First-principles data

| compound | symmetry | case | functional | remark | result | measured |
|---|---|---|---|---|---|---|
| trigonal HgAs2O6 | P-31m | - | PBE | - | a 4.956 Å; lattice parameter c 5.114 Å; density ρ 6.814 g/cm³; ⟨d_NN⟩ 1.930 Å; mean As–neighbor distance (6 nearest neighbors) 1.869 Å | a = 4.84, c = 4.98 Å (PbSb2O6 type) |
| tetragonal BiCuSeO(100) surface | P4/nmm | thickness t = 7.7 Å | PW91 | doubtful: it includes the strain energy of another functional's geometry | surface energy σ 0.4 J m-2 | - |
| Ba2Mn2OSe2F2 | I4/mmm | (100) surface, 8.5 Å film | AM05 | - | work function φ 2.5 eV | - |
| orthorhombic LaSeBr | Pnma | - | PBE | - | electron band mass 1.32 m0 | - |
| monoclinic VCrH(010) surface | Cm | thickness t = 7.2 Å | LDA | doubtful | D(E) averaged from about 0.2 eV below to about 0.2 eV above E_F 0.807 states/eV per atom | - |
| monoclinic PbTa2SiC2Ge2 | P2 | - | PET-MAD-S 1.6 (machine-learned potential) | - | Hill-averaged shear modulus G_H 25.73 GPa; Young's modulus (Voigt–Reuss–Hill average) 70.89 GPa; highest Γ-point phonon frequency of the simulation cell 780.7 cm⁻¹; VRH Poisson's ratio 0.378; polycrystalline longitudinal sound velocity 3.953 km s⁻¹; transverse wave speed c_T in a polycrystalline solid 1.754 km s⁻¹ | - |
| monoclinic In2GaAl3P3N3 | Cm | - | LAK | doubtful: it includes the strain energy of another functional's geometry | enthalpy of mixing ΔH_mix from the P31m end members In2GaAl3N6 and In2GaAl3P6 102.4 meV per atom | - |
| tetragonal RuNiSi4(101) surface | P4/mmm | thickness t = 9.5 Å | PBEsol | - | D(E) averaged from about 0.2 eV below to about 0.2 eV above E_F 0.519 states/eV per atom | - |
| cubic InBi(110) surface | F-43m | thickness t = 4.8 Å | PW91 | - | electron affinity χ 3.4 eV | - |
| orthorhombic AlP | Imm2 | As on the P site, biaxial ε_∥ = -1% on (110), doping level 1/16 | HSE06 | - | calculated largest eigenvalue gap in the neighborhood of the Fermi level 2.062 eV; calculated energy gap between occupied and unoccupied states 2.062 eV | undoped AlP (zincblende, F-43m): band gap = 2.45 eV (298 K, indirect) |
| monoclinic ordered ZrMo0.5W0.5O5 | Cm | - | r²SCAN | - | cell volume per atom 14 Å3/atom | - |
| orthorhombic TiGeO4(010) surface | Cmmm | thickness t = 12.9 Å | MACE-MPA-0 (machine-learned potential) | - | surface energy σ 0.7 J m-2 | - |
| TiTaAl4 | Amm2 | (010) surface, 3.9 Å film | PBEsol | - | D(E) averaged from about 0.2 eV below to about 0.2 eV above E_F 0.709 states/eV per atom | - |
| tetragonal SrCo2As2 | I4/mmm | - | PBE | - | a 3.978 Å; lattice parameter c 11.63 Å | a = 3.947, c = 11.773 Å (ThCr2Si2-type body-centred tetragonal, diffraction) |
| monoclinic ordered Zr0.5Ti0.5SSe | Pm | - | PBE | doubtful: it includes the strain energy of another functional's geometry | formation energy per atom -1.3 eV/atom | - |
| trigonal Ca4SbAsSe | P3m1 | - | PW91 | - | calculated band-gap energy 1.2 eV | - |